DFT results

## cubic Ra2PdAu in Fm-3m
r²SCAN results
volume: 32.9 Å³ per atom

## rhombohedral LaGdAl2O6 in R32
r²SCAN results
volume: 10.6 Å³ per atom

## tetragonal InPS4 in I-4
r²SCAN+rVV10 results
volume: 24.0 Å³ per atom
expt.: volume 23.87 Å³/atom (diffraction)

## alpha-quartz-type boron arsenate
r²SCAN results
volume: 10.3 Å³ per atom
expt.: volume 10.25 Å³/atom (diffraction)

## monoclinic AcAlN2 in P21/c
r²SCAN+rVV10 results
volume: 15.5 Å³ per atom

## cubic DyMgNi4 in F-43m
r²SCAN results
volume: 13.8 Å³ per atom

## tetragonal TaAu2 in P4/nmm
r²SCAN results
volume: 17.6 Å³ per atom

## MoNiAs in Pnma
r²SCAN results
volume: 13.5 Å³ per atom

## tetragonal Zr3BiH5 in P4/nmm, non-spin-polarized
r²SCAN+rVV10 results
volume: 12.2 Å³ per atom

## tetragonal barium fluorohydride (BaHF) in P42/mmc
r²SCAN results
volume: 20.2 Å³ per atom

## hexagonal Pt2In3 in P63/mmc
r²SCAN results
volume: 21.5 Å³ per atom

## trigonal Ho2CF2 in P-3m1
r²SCAN results
volume: 14.4 Å³ per atom

## monoclinic NpO3F in Cm
r²SCAN+rVV10 results
volume: 14.4 Å³ per atom

## tetragonal NbOCl2F in P-421m
r²SCAN+rVV10 results
volume: 21.9 Å³ per atom

## orthorhombic LiTa2O6 in Cmmm
r²SCAN results
volume: 12.1 Å³ per atom

## trigonal LiBe3AlO5 in P3m1
r²SCAN results
volume: 7.3 Å³ per atom

## monoclinic Hf2Bi in C2/m
r²SCAN+rVV10 results
volume: 24.7 Å³ per atom

## beta-zirconium monosilicide
GGA-PBE results
volume: 17.7 Å³ per atom
expt.: volume 17.49 Å³/atom (diffraction)

## tetragonal Si2P2S in P42/mnm
r²SCAN results
volume: 23.5 Å³ per atom

## hexagonal Sc5Ga3 in P63/mcm
GGA-PBE results
volume: 21.2 Å³ per atom

## tetragonal PrRhGe in P4/nmm
r²SCAN results
volume: 21.2 Å³ per atom

## orthorhombic Ba3PtO in Cmcm
r²SCAN+rVV10 results
volume: 28.8 Å³ per atom

## hexagonal Ta2VB6 in P6/mmm
r²SCAN results
volume: 8.8 Å³ per atom

## monoclinic gallium antimonate (GaSbO4) in P21/c
r²SCAN+rVV10 results
volume: 10.7 Å³ per atom